First-principles data

Within PBEsol, TaLaBa2O6 (No. 148) is found to have a lowest ω_opt(Γ) (< 0 if imaginary) of 31.53 1/cm. NbTaLi2O6 (No. 1) was studied in MACE-MPA-0 (machine-learned potential), where its bulk modulus B equals 68 GPa. Within PBEsol, ZnPt5Se (No. 123) is found to have a c33 of 214.8 GPa, a c44 of 55.13 GPa, a Poisson's ratio (Voigt–Reuss–Hill average) of 0.371, an aggregate compressional wave velocity V_P of 3.972 km/s, a transverse wave speed c_T in a polycrystalline solid of 1.801 km/s and a θ_D from elastic constants of 241.1 K. Na2KSbSeS3 (No. 8) was studied in PET-OMAD-S+D3(BJ) (machine-learned potential) (remark: without LO-TO splitting), where its highest Γ-point phonon frequency equals 374 1/cm. ordered BaSe0.25Te0.75 (No. 47) was studied in r2SCAN, where its theoretical band gap equals 2.01 eV. RuPt2AgAl2 (P-4m2) was studied in PET-MAD-S 1.6 (machine-learned potential), where its average volume per atom equals 17.7 Å3/atom. Within EAM (force field), W3Ta2Ti (No. 35) is found to have a lowest ω_opt(Γ) (< 0 if imaginary) of 40.00 1/cm. Within r2SCAN, Ag2BaS2 (No. 141) is found to have an average volume per atom of 26.8 Å3/atom. In experiments on Ag2BaS2 (P-3m1), the volume is 23.97 Å³/atom (diffraction). Within PBEsol, Zr3Sr2O8 (No. 12) is found to have a transverse wave speed c_T in a polycrystalline solid of 3.148 km/s and a θ_D from elastic constants of 424.2 K. GaNiCuBa (No. 160) (on the lattice of BaIrNiGa) was studied in GAM, where its density of states within about 0.2 eV of the Fermi energy equals 0.757 states/eV per atom and its average band velocity magnitude at E_F equals 3.977 10⁵ m/s. Within PET-MAD-S 1.6 (machine-learned potential), Zr2TiN (No. 71) is found to have a lowest ω_opt(Γ) (< 0 if imaginary) of 156.3 1/cm. HfZrO (P3m1) (+1.2% shear strain between [0001] and [1-100]) was studied in LDA, where its density of states within about 0.2 eV of the Fermi energy equals 0.296 states/eV per atom, its average band velocity magnitude at E_F equals 5.012 10⁵ m/s, its strain-induced change in total energy equals 0.684 meV per atom and its τ equals 1.223 GPa.